Computed values

We ran r2SCAN on AlInPSb (P3m1, trigonal) and found that its elastic constant C33 is 131.6 GPa, its elastic constant C44 is 25.19 GPa, its Poisson's ratio (Hill average) is 0.275, its Vickers hardness (empirical estimate) is 4.673 GPa, its longitudinal speed of sound in a polycrystal is 4.714 km/s and its transverse speed of sound in a polycrystal is 2.626 km/s.
When MoFeCa₂O₆ (Fm-3m, cubic) is calculated with PBEsol+DMFT, the largest lasting moment of a d shell in the paramagnet is 4.652 μB and the largest instantaneous moment of a d shell is 4.686 μB.
We ran rVV10 on C₂₀H₈N₂S₄ (P2₁, monoclinic) (at 4.5 GPa) and found that its mean electron mass is 5.79 electron masses.
When Ga₄B₃P₇ (R3, rhombohedral) is calculated with r2SCAN, the volume is 16 Å³ per atom.
We ran SevenNet-l3i5 (machine-learned potential) on Nb₂Ca₄O₉ (P6₃/m, hexagonal) and found that its elastic constant C44 is 38.46 GPa, its Poisson's ratio (Hill average) is 0.299, its longitudinal speed of sound in a polycrystal is 6.440 km/s, its transverse speed of sound in a polycrystal is 3.445 km/s and its elastic Debye temperature is 471.1 K.
We ran r2SCAN on InFe₂Ti₂ (P4/mbm, tetragonal) (remark: doubtful) and found that its volume is 16 Å³ per atom.
When BaCa2MgSi2O8 (P-3m1) is calculated with r2SCAN (remark: doubtful), the hole mass (harmonic mean over directions) is 1.985 m_e.
We ran r2SCAN+D3(BJ) on GaAlBe₂Si₂As₆ (P1, triclinic) (remark: doubtful: it includes the strain energy of another functional's geometry) and found that its energy of formation is -0.3 eV per atom.
Experimentally, unstrained SnSe (orthorhombic distorted rocksalt) has a band gap of 0.9 eV. We ran M06-SX on β-tin selenide (-3% biaxial strain in the (001) plane) and found that its theoretical band gap is 0.6 eV.
When PtYPO (P4/nmm, tetragonal) (on the lattice of LaPtPO) is calculated with r2SCAN, the reflectance at 589 nm is 20.64 %, the refractive index at 589 nm is 2.615, the extinction coefficient at 589 nm is 0.334, the refractive index at 193 nm is 2.225 and the extinction coefficient at 193 nm is 1.268.
When Pt₃ZrSr₂Sb₄ (P-4m2, tetragonal) (+2.4% biaxial strain in the (001) plane, other dimensions held) is calculated with CHGNet 0.3.0 (machine-learned potential) (remark: doubtful: it relaxed to a cell whose proportions differ from the given one's by over 8%), the energy relative to the unstrained cell is 12.01 meV/atom and the mean in-plane stress, positive in tension is 3.166 GPa.
We ran r2SCAN on stannite-type SnCdCu₂Te₄ (-1.2% biaxial strain in the (110) plane) and found that its volume is 30 Å³ per atom.
When Sn₂Pd₉Hf (P4/mmm, tetragonal) is calculated with HISS, the theoretical band gap is 0.0 eV.
When WUB₄ (Cmmm, orthorhombic) (+2% biaxial strain in the (001) plane) is calculated with AM05+SOC, the density of states within about 0.4 eV of the Fermi level is 0.829 states/eV per atom and the largest orbital moment on one atom, in size is 0.429 μB.
We ran PBEsol+DMFT on Rh₃Ca₂P (R-3m, rhombohedral) and found that its largest lasting moment of a d shell in the paramagnet is 0.049 μB, its largest instantaneous moment of a d shell is 1.079 μB and its mass enhancement of the quasiparticles is 1.101.
When GdRbSeS (P2/m, monoclinic) is calculated with HSE06, the lowest optical phonon at the zone centre (negative if imaginary) is 50.14 cm⁻¹.
When VCrPt6 (P4/mmm) (+1.5% biaxial strain in the (001) plane) is calculated with PBEsol+DMFT, the theoretical band gap is 0.0 eV.
When Cr2B (I4/mcm) at ambient pressure is measured, the volume is 9.67 Å³/atom (diffraction). When CuAl2-type dichromium boride (at 4.5 GPa) is calculated with r2SCAN, the volume is 9 Å³ per atom.
We ran rVV10 on C₁₈H₁₀Cl₂O₂S₂ (P-1, triclinic) (+1.5% uniaxial strain along [100], other dimensions held) and found that its energy relative to the unstrained cell is 0.178 meV/atom and its uniaxial stress, positive in tension is 0.272 GPa.
When ZnCN₂ (zinc cyanamide) (R-3m, rhombohedral) is calculated with r2SCAN+rVV10, the lattice constant a is 3.222 Å, the lattice constant c is 14.03 Å, the density is 4.165 g/cm³, the mean distance to the nearest neighbour is 1.463 Å, the shortest distance from N to its first shell of neighbours is 1.228 Å and the longest distance from N to its first shell of neighbours is 1.228 Å.
We ran MACE-MPA-0 (machine-learned potential) on Fe₇Zr₄Ge₆ (Im-3m, cubic) and found that its longitudinal speed of sound in a polycrystal is 5.529 km/s, its transverse speed of sound in a polycrystal is 3.152 km/s and its elastic Debye temperature is 424.5 K.
We ran rev-vdW-DF2 on PtPdMnO₆ (P-31m, trigonal) (remark: not the ground state) and found that its net moment is 0.3 μB per atom.
When Al₂GaInO₆ (Cm, monoclinic) is calculated with SevenNet-0 (machine-learned potential) (remark: doubtful: it relaxed to a cell whose proportions differ from the given one's by over 8%), the bulk modulus is 146 GPa.
When C₆FI₂N₃O₆ (C2, monoclinic) (at 2 GPa) is calculated with HLE17, the theoretical band gap is 1.8 eV.